First-principles data

formula, space group, system, measured, theory, remark, formation energy [eV per atom]
SnGe, P6_3mc, -, -, PW91, doubtful: it includes the strain energy of another functional's geometry, 0.05
orthorhombic Fe3B, -, -, -, r²SCAN, -, -0.16
Sr4Cl5F3, P-43m, -, -, LDA, doubtful: it includes the strain energy of another functional's geometry, -3.21
In4P3As, Pmm2, -, -, LDA, -, -0.21
AlYO3, R3m, -, "AlYO3 (perovskite, Pnma): formation enthalpy = -3.7589 eV/atom (298 K)", SevenNet-0 (machine-learned potential), -, -3.23
WHfN2, P-6m2, -, -, PBEsol, -, -0.99
SnCdO3, C2/m, -, -, SevenNet-l3i5 (machine-learned potential), -, -1.35
RbNaSe, F-43m, -, -, MACE-MPA-0 (machine-learned potential), -, -0.98
1T-TaTe2, P-3m1, -, -, PET-OMAD-S (machine-learned potential), doubtful: it includes the strain energy of another functional's geometry, -0.32
Al5Cu2NiRh2, C2/m, -, -, LAK, doubtful: it includes the strain energy of another functional's geometry, -0.55
Nb3Co4Si7, Cmcm, -, -, PBE, -, -0.34
Ge13Si3, P3m1, -, -, LDA, doubtful: it includes the strain energy of another functional's geometry, 0.02
PtCu2Au, F-43m, -, -, PBE, -, 0.01
Nb2MnLi2O7, I4/mmm, -, -, PBE+U, -, -2.62
Al3InSb4, R3m, -, -, LDA, -, -0.12
BaPbPI, Pmm2, -, -, PBE+D3(BJ), -, -0.69
Sn3N4, P31c, -, -, LDA, doubtful: it includes the strain energy of another functional's geometry, 0.04
Sm2Eu3Sb3, P6_3/mcm, -, -, PBE+U, -, -0.94
MoNbS3Se, P3m1, -, -, PBE, doubtful: it includes the strain energy of another functional's geometry, -0.92
Al2PAs, R3m, -, -, r²SCAN, -, -0.69
Na5In3O4, Pmm2, -, -, TPSS, doubtful: it includes the strain energy of another functional's geometry, -1.01
TiZrBa2O6, P4mm, initial symmetry: Cm (No. 8), -, PBEsol, -, -3.31
Al2In3As3Sb2, R3m, -, -, PBE, -, -0.21
L12 Al3Sc, -, -, "formation enthalpy = -174 kJ/mol (L12 ordered cubic, 300 K)", PBEsol, -, -0.48